Computed values

Q: What does SevenNet-l3i5 (machine-learned potential) give for NbTiMo4 [Cmm2, orthorhombic]?
A: The mean atomic volume is 16.2 Å³ per atom.

Q: What does PBEsol give for Ag3SO4F [P-43m, cubic]?
A: The E_form is -0.86 eV/atom.

Q: What does HSE12 give for ZrV5C6 [P4/mmm] (on the lattice of ZrTi5C6)?
A: The theoretical energy band gap is 0.00 eV.

Task: estimate the r2SCAN result for Sc3CuO6 [P-1, triclinic] (+3% biaxial strain in the (010) plane).
Answer: longest Sc–neighbour distance in the first coordination sphere 2.341 Å and out-of-plane strain ε⊥ for the (010) orientation -1.547 %

Task: estimate the PBEsol result for TiIr2Au [P4/mmm, tetragonal].
Answer: direction-averaged resistivity scaling figure of merit (ρ0λ) 10.56 10⁻¹⁶ Ω m², basal-plane ρλ 9.766 10⁻¹⁶ Ω m², ρλ along the c-axis 12.62 10⁻¹⁶ Ω m², Voigt-Reuss-Hill Poisson ratio ν_VRH 0.283, aggregate compressional wave velocity VP 5.100 km s⁻¹ and speed of sound (shear waves, polycrystal) 2.804 km s⁻¹

Q: What does HSE06 give for La5YIn2N2 [I4/mmm, tetragonal]?
A: The electronic DOS in a window of about ±0.2 eV centered on the Fermi energy is 0.379 states/eV per atom, the modulus of rigidity (Hill average) is 50.06 GPa, the Hill Young's modulus EH is 122.5 GPa, the C11 is 132.4 GPa, the C12 is 44.79 GPa and the C13 is 42.90 GPa.

Q: What does r2SCAN give for KSc2FeO6 [R-3] (on the lattice of KLa2FeO6) (remark: without LO-TO splitting)?
A: The highest phonon wavenumber at q = 0 (without LO–TO splitting) is 642 cm⁻¹.

Q: What does PBEsol give for Mg2In3GaO8 [R-3m, rhombohedral] (-1.2% biaxial strain in the (11-20) plane) (remark: without LO-TO splitting)?
A: The highest phonon wavenumber at q = 0 (without LO–TO splitting) is 621 cm⁻¹.

Task: estimate the PET-OMat-S (machine-learned potential) result for Ti3MoSi2 [P-3m1, trigonal] (remark: without LO-TO splitting).
Answer: highest phonon wavenumber at q = 0 (without LO–TO splitting) 375 cm⁻¹

Q: What does r2SCAN give for xenotime-type lutetium(III) phosphate (at 6 GPa)?
A: The theoretical lowest direct band-gap energy E_dir is 7.161 eV.
In the lab, LuPO4 (I41/amd) at ambient pressure shows an optical gap of 8.6 eV (host exciton creation energy).

Q: What does vdW-DF2 give for Sn2Hg2STe2Se [Pm] (remark: doubtful: it relaxed to a cell whose proportions differ from the given one's by over 8%)?
A: The E_form is -0.14 eV/atom.

Q: What does HSE12s give for LaCo2GeSi [I4mm, tetragonal]?
A: The electronic DOS in a window of about ±0.2 eV centered on the Fermi energy is 0.271 states/eV per atom.

Q: What does PET-OMat-S (machine-learned potential) give for W2Ru3Ir3 [P-6m2, hexagonal]?
A: The C44 is 163.0 GPa, the Voigt-Reuss-Hill Poisson ratio ν_VRH is 0.260, the aggregate compressional wave velocity VP is 5.558 km s⁻¹, the speed of sound (shear waves, polycrystal) is 3.164 km s⁻¹ and the Debye temperature derived from elastic moduli is 429.5 K.

Q: What does HSE06 give for BeCd2Zn2Te5 [R3m, rhombohedral]?
A: The E_form is -0.53 eV/atom.

Q: What does PET-MAD-S 1.6 (machine-learned potential) give for SrAgPdGe2 [I-4m2, tetragonal]?
A: The C44 is 40.32 GPa, the Voigt-Reuss-Hill Poisson ratio ν_VRH is 0.318, the aggregate compressional wave velocity VP is 4.051 km s⁻¹, the speed of sound (shear waves, polycrystal) is 2.091 km s⁻¹ and the Debye temperature derived from elastic moduli is 255.0 K.

Task: estimate the r2SCAN result for Ti3AlC [Pm-3m] (+1.2% biaxial strain in the (001) plane).
Answer: electronic DOS in a window of about ±0.2 eV centered on the Fermi energy 0.592 states/eV per atom, elastic strain energy 4.853 meV atom⁻¹ and average in-plane stress (σxx + σyy)/2 (tensile > 0) 4.296 GPa

Task: estimate the r2SCAN result for Y2NiZnSi2 [Pmm2, orthorhombic] (at 7.5 GPa) (remark: without LO-TO splitting).
Answer: highest phonon wavenumber at q = 0 (without LO–TO splitting) 404 cm⁻¹

Task: estimate the MACE-MPA-0 (machine-learned potential) result for Y2ZnGa [P4/mmm, tetragonal].
Answer: modulus of rigidity (Hill average) 32.95 GPa, Hill Young's modulus EH 84.61 GPa, C11 97.13 GPa, C12 50.93 GPa, C13 50.28 GPa and C33 90.65 GPa

Q: What does r²SCAN+rVV10 give for MgHfNiPd [Cmm2, orthorhombic]?
A: The electronic DOS in a window of about ±0.4 eV centered on the Fermi energy is 0.548 states/eV per atom and the alloy formation enthalpy from the P4/mmm parent compounds MgHfPd2 and MgHfNi2 is 11.88 meV atom⁻¹.

Q: What does r2SCAN give for Mg2LaTaO6 [P2_1/c, monoclinic] (remark: doubtful)?
A: The conduction-band effective mass is 1.64 m0.

Task: estimate the r2SCAN result for ordered Sn0.75Ge0.25O2 [P-4m2, tetragonal].
Answer: mean atomic volume 12.8 Å³ per atom

Task: estimate the HSE12+SOC result for CdHg3Se3Te [R3m].
Answer: mean atomic volume 30.3 Å³ per atom

Task: estimate the r²SCAN+D3(BJ) result for GaIBr [C2/m, monoclinic].
Answer: orientationally averaged effective hole mass (harmonic average) 0.873 m0, modulus of rigidity (Hill average) 6.04 GPa, Hill Young's modulus EH 15.17 GPa, max. Γ phonon freq. (computed cell) 306.0 cm⁻¹ and Voigt-Reuss-Hill Poisson ratio ν_VRH 0.256

Q: What does HSE06 give for CaZnP [C2/m, monoclinic]?
A: The lowest zone-centre optic mode frequency (negative when imaginary) is 123.4 cm⁻¹.

Task: estimate the r²SCAN+rVV10 result for Sb4Te4SeS [P2/m, monoclinic] (remark: doubtful: the gap is so narrow that the bands may be inverted).
Answer: conduction-band effective mass 0.08 m0

Task: estimate the revTPSS result for Ag2HgGeS3Te [Cm, monoclinic] (remark: doubtful: it includes the strain energy of another functional's geometry).
Answer: E_form -0.10 eV/atom

Q: What does MACE-MPA-0 (machine-learned potential) give for FePtSi2 [P4/mmm, tetragonal]?
A: The lowest zone-centre optic mode frequency (negative when imaginary) is -121.2 cm⁻¹.

Q: What does r²SCAN+D3(BJ)-ATM give for calcium magnesium dioxide [Pmmn, orthorhombic] (+2.4% biaxial strain in the (001) plane, other dimensions held)?
A: The elastic strain energy is 13.06 meV atom⁻¹ and the average in-plane stress (σxx + σyy)/2 (tensile > 0) is 7.222 GPa.

Task: estimate the HSE06 result for CsScTe2 [P6_3/mmc, hexagonal] (remark: without LO-TO splitting).
Answer: highest phonon wavenumber at q = 0 (without LO–TO splitting) 248 cm⁻¹

Task: estimate the LDA result for Be4SeO3 [P-43m, cubic].
Answer: theoretical energy band gap 1.22 eV

Q: What does r2SCAN give for ordered Si0.5Ge0.125Sn0.375 [P2, monoclinic] (+2.4% uniaxial strain along [001], other dimensions held)?
A: The average nearest-neighbor distance ⟨dNN⟩ is 2.509 Å, the d_min(Sn–first shell) is 2.601 Å and the longest Sn–neighbour distance in the first coordination sphere is 2.747 Å.

Q: What does PBEsol give for SrMn2Sb2 [P-3m1, trigonal] (-1% biaxial strain in the (0001) plane) (remark: not the ground state)?
A: The mean atomic volume is 24.5 Å³ per atom.